Calculated properties

hexagonal germanium(IV) oxide
functional: rigid-ion Morse (force field)
average volume per atom: 17 Å³ per atom
measured: volume 13.54 Å³/atom (298 K, diffraction)

TaSiC$_{2}$ [P-6m2]
functional: DFT (r2SCAN)
c-axis resistivity scaling figure of merit (ρ$_{0λ}$): 8.681 10⁻¹⁶ Ω m²

ScAu$_{2}$Mg [Fm-3m]
functional: DFT-PBEsol
formation energy from the elements: -0.8 eV per atom

hcp elemental cadmium [P6$_{3}$/mmc], 2 GPa
functional: SevenNet-0 (machine-learned potential)
average volume per atom: 22 Å³ per atom
measured: Cd (P63/mmc) at ambient pressure: volume 21.59 Å³/atom (diffraction)